Q: What does DFT (r2SCAN) give for TiSn3S3Se5 in P3m1 (+0.5% biaxial strain in the (0001) plane)?
A: The hole effective mass (harmonic mean over directions) is 0.853 mₑ.

Q: What does DFT (PBE) give for RhPt3Al6 in P3m1?
A: The DOS within ~0.2 eV of EF is 0.261 states/eV per atom.

Task: estimate the DFT (PBEsol) result for Al2Ti5C3 MAX phase ([1-100] axis strained uniaxially by +2%).
Answer: calculated band gap Eg 0.00 eV

Q: What does DFT (PBE) give for PtZnAl4 in I422 (+1.6% uniaxial strain along [001])?
A: The DOS within ~0.2 eV of EF is 0.355 states/eV per atom.

As measured, Bi2O2Se (I4/mmm) has a volume of 18.49 Å³/atom (diffraction).
Task: estimate the RPBE result for bismuth oxyselenide in No. 139.
Answer: average volume per atom 19.6 Å^3/atom

Task: estimate the DFT (PBEsol) result for InLi4H4 in No. 87.
Answer: average volume per atom 10.4 Å^3/atom

Q: What does DFT (PBEsol) give for tetragonal YOCl in P4/nmm (on the lattice of PrOCl)?
A: The bulk modulus is 31 GPa.

Task: estimate the DFT (PBE) result for dilithium disulfide in No. 189.
Answer: formation energy -0.92 eV per atom

Q: What does DFT (LDA) give for ordered Sn0.25Si0.25Ge0.5 in No. 160 ((0001) biaxial strain, ε = +2%)?
A: The DOS within ~0.2 eV of EF is 0.034 states/eV per atom, the strain-induced change in total energy is 8.880 meV/atom and the mean in-plane stress σ∥ (positive = tensile) is 2.872 GPa.

Task: estimate the DFT (PBEsol) result for Y2LuLaO6 in No. 6 ([010] axis strained uniaxially by -2%) (remark: doubtful).
Answer: electron band mass 0.97 mₑ

Q: What does DFT (PBEsol) give for AlInCO in No. 156 ((0001) biaxial strain, ε = +1.2%)?
A: The average volume per atom is 13.9 Å^3/atom.

Task: estimate the DFT (r2SCAN) result for cadmium cobaltite in No. 59 (remark: doubtful).
Answer: electron band mass 0.71 mₑ

Task: estimate the DFT (PBEsol) result for Ti2NbHfO8 in No. 35 (pressurized to 5 GPa).
Answer: longest O–X distance (X = first-shell neighbor) 2.060 Å and relative volume change -2.119 %

When NiAl (Pm-3m) is measured, the shear modulus is 71.5 GPa (polycrystal, 295 K), the Young's modulus is 190 GPa, the C11 is 199 GPa, the C12 is 143.2 GPa (B2), the C44 is 113 GPa (β2 (CsCl type), single crystal, 298 K) and the Poisson's ratio is 0.313 (298 K).
Task: estimate the PET-OMAD-S (machine-learned potential) result for B2 nickel monoaluminide.
Answer: isotropic shear modulus μ (Hill approximation) 61.54 GPa, Hill-averaged Young's modulus 163.1 GPa, single-crystal elastic constant C11 187.7 GPa, single-crystal elastic constant C12 139.6 GPa, single-crystal elastic constant C44 113.2 GPa and Voigt-Reuss-Hill Poisson ratio ν_VRH 0.325

Task: estimate the DFT (LDA) result for Co2AlNi in Pmmm.
Answer: magnetic moment per atom 0.68 μB per atom

Q: What does DFT (PBE) give for Pd2MnSm2Sb4 in No. 139?
A: The average volume per atom is 23.3 Å^3/atom.